ordered MoS0.5Se1.5 [P3m1] | HSE12 | theoretical E_gap 1.4 eV
A15 Mo3Al [Pm-3n] | MN12-SX | theoretical E_gap 0.0 eV [measured: band gap = 0 eV (A15, a metal, no gap)]
CuAu-ordered In0.5Ga0.5P, (001) in-plane biaxial strain of +1.2% | GW (G₀W₀@PBEsol) | theoretical E_gap 1.5 eV [measured: In0.5Ga0.5P (phase not stated): band gap = 1.83 eV (p-type layer in tandem cell)]
Bi1 Sb1 Sn2 Te5 [Cmc21] | SCAN | theoretical E_gap 0.0 eV
Al4 Nb1 Pt2 Ta2 [C222], at 4 GPa | HSE03 | theoretical E_gap 0.0 eV
Br3 I1 [P-1], at 1 GPa | DD-r2SCANH | theoretical E_gap 2.2 eV
Cu2Sb-type MnAlGe [P4/nmm] | HISS | theoretical E_gap 0.0 eV [measured: band gap = 0 eV (metallic, no gap)]
Al2 Cu1 I1 S3 [Cm], uniaxially strained by +4.5% along [100], zero transverse strain | DFT-HSE06 | theoretical E_gap 2.6 eV